DFT results

We ran DFT (r2SCAN) on IrHfPtO6 (space group P312) and found that its largest site-resolved magnetic moment is 0.42 μ_B, its saturation magnetization is 0.00 T, its absolute DOS spin polarization at EF is 0.00 % and its lowest energy among non-FM spin configurations, referenced to FM is -11 meV per magnetic atom. We ran DFT (r2SCAN) on Ir3CoFe4 (space group Im-3m) and found that its largest site-resolved magnetic moment is 3.31 μ_B, its saturation magnetization is 1.96 T, its absolute DOS spin polarization at EF is 78 % and its lowest energy among non-FM spin configurations, referenced to FM is 41 meV per magnetic atom. We ran r²SCAN+U on Sr2CuSbO6 (space group I4/m) and found that its largest site-resolved magnetic moment is 0.99 μ_B, its saturation magnetization is 0.00 T and its lowest energy among non-FM spin configurations, referenced to FM is -41 meV per magnetic atom. When Cr5C2Se (space group P1) is calculated with DFT (r2SCAN), the largest site-resolved magnetic moment is 3.68 μ_B, the saturation magnetization is 0.30 T and the absolute DOS spin polarization at EF is 13 %. When Pd2NiF6 (space group P42/mnm) is calculated with r²SCAN+U, the largest site-resolved magnetic moment is 1.72 μ_B, the saturation magnetization is 0.00 T and the lowest energy among non-FM spin configurations, referenced to FM is -62 meV per magnetic atom. We ran DFT (r2SCAN) on Al5Ga3Fe2 (space group Cm) and found that its largest site-resolved magnetic moment is 1.40 μ_B and its lowest energy among non-FM spin configurations, referenced to FM is -12 meV per magnetic atom. We ran DFT (r2SCAN) on ScMnO3 (space group Cc) and found that its largest site-resolved magnetic moment is 3.21 μ_B, its saturation magnetization is 0.00 T and its lowest energy among non-FM spin configurations, referenced to FM is -14 meV per magnetic atom. When ScMnO3 (hexagonal, P63cm) is measured, the ordered moment is 4 μB (for Mn, 4.2 K, approximate). When Sn2VO4F (space group P21) is calculated with r²SCAN+rVV10, the largest site-resolved magnetic moment is 1.45 μ_B, the saturation magnetization is 0.00 T and the lowest energy among non-FM spin configurations, referenced to FM is -3 meV per magnetic atom. We ran DFT (r2SCAN) on Rh6CoFe7 (space group R-3) and found that its largest site-resolved magnetic moment is 3.37 μ_B, its saturation magnetization is 1.96 T, its absolute DOS spin polarization at EF is 79 % and its lowest energy among non-FM spin configurations, referenced to FM is 90 meV per magnetic atom. We ran DFT (r2SCAN) on Ni2Mn (space group I4/mmm) and found that its largest site-resolved magnetic moment is 3.53 μ_B, its saturation magnetization is 0.00 T, its absolute DOS spin polarization at EF is 0.00 % and its lowest energy among non-FM spin configurations, referenced to FM is -29 meV per magnetic atom. We ran r²SCAN+rVV10 on NiS2C2N2 (space group C2/m) (remark: the magnetic order is undecided) and found that its largest site-resolved magnetic moment is 1.47 μ_B, its saturation magnetization is 0.21 T and its lowest energy among non-FM spin configurations, referenced to FM is -3 meV per magnetic atom. When it is measured, the ordered moment is 1.75 μB (for Ni, 1.5 K, neutron powder diffraction). We ran r²SCAN+rVV10 on Mn2GeTaSe6 (space group C2/m) (remark: the magnetic order is undecided) and found that its largest site-resolved magnetic moment is 4.35 μ_B, its saturation magnetization is 0.06 T, its absolute DOS spin polarization at EF is 10 % and its lowest energy among non-FM spin configurations, referenced to FM is -61 meV per magnetic atom. When ZrMnSe3 (space group P21/m) is calculated with r²SCAN+rVV10, the largest site-resolved magnetic moment is 4.29 μ_B, the saturation magnetization is 0.00 T and the lowest energy among non-FM spin configurations, referenced to FM is -158 meV per magnetic atom. When Mn3MoN4 (space group P4/mmm) is calculated with DFT (r2SCAN), the largest site-resolved magnetic moment is 3.19 μ_B, the saturation magnetization is 0.00 T, the absolute DOS spin polarization at EF is 0.00 % and the lowest energy among non-FM spin configurations, referenced to FM is -110 meV per magnetic atom. We ran r²SCAN+rVV10 on PdV3Sb3 (space group Ama2) and found that its largest site-resolved magnetic moment is 2.27 μ_B, its saturation magnetization is 0.00 T, its absolute DOS spin polarization at EF is 0.00 % and its lowest energy among non-FM spin configurations, referenced to FM is -179 meV per magnetic atom. When Mn3Sr4O9 (space group P321) is calculated with r²SCAN+U, the largest site-resolved magnetic moment is 4.20 μ_B, the saturation magnetization is 0.00 T and the lowest energy among non-FM spin configurations, referenced to FM is -73.8 meV per magnetic atom. When Co3CuO4 (space group I-42m) is calculated with r²SCAN+U, the largest site-resolved magnetic moment is 2.46 μ_B, the saturation magnetization is 0.00 T and the lowest energy among non-FM spin configurations, referenced to FM is -32 meV per magnetic atom. We ran r²SCAN+U on AlInNiO4 (space group Imma) and found that its largest site-resolved magnetic moment is 1.68 μ_B, its saturation magnetization is 0.00 T and its lowest energy among non-FM spin configurations, referenced to FM is -6.2 meV per magnetic atom. We ran DFT (r2SCAN) on CaNF (space group C2) and found that its largest site-resolved magnetic moment is 0.26 μ_B, its saturation magnetization is 0.00 T, its absolute DOS spin polarization at EF is 0.00 % and its lowest energy among non-FM spin configurations, referenced to FM is -39 meV per magnetic atom. We ran DFT (r2SCAN) on InNiLa3S7 (space group P63) (remark: the magnetic order is undecided) and found that its largest site-resolved magnetic moment is 1.42 μ_B, its saturation magnetization is 0.08 T and its lowest energy among non-FM spin configurations, referenced to FM is 0.0 meV per magnetic atom. We ran r²SCAN+rVV10 on Bi2VLu (space group P3m1) and found that its largest site-resolved magnetic moment is 1.42 μ_B, its saturation magnetization is 0.02 T and its absolute DOS spin polarization at EF is 10 %. When CoVWN4 (space group P4122) is calculated with DFT (r2SCAN), the largest site-resolved magnetic moment is 1.05 μ_B, the saturation magnetization is 0.32 T, the absolute DOS spin polarization at EF is 100 % and the lowest energy among non-FM spin configurations, referenced to FM is 8 meV per magnetic atom. When LiMn2Zn (space group F-43m) is calculated with DFT (r2SCAN), the largest site-resolved magnetic moment is 3.90 μ_B, the saturation magnetization is 0.01 T, the absolute DOS spin polarization at EF is 12 % and the lowest energy among non-FM spin configurations, referenced to FM is -260 meV per magnetic atom. When MnTiHfC (space group P4/mmm) is calculated with DFT (r2SCAN), the largest site-resolved magnetic moment is 2.70 μ_B, the saturation magnetization is 0.00 T, the absolute DOS spin polarization at EF is 0.00 % and the lowest energy among non-FM spin configurations, referenced to FM is -91.5 meV per magnetic atom.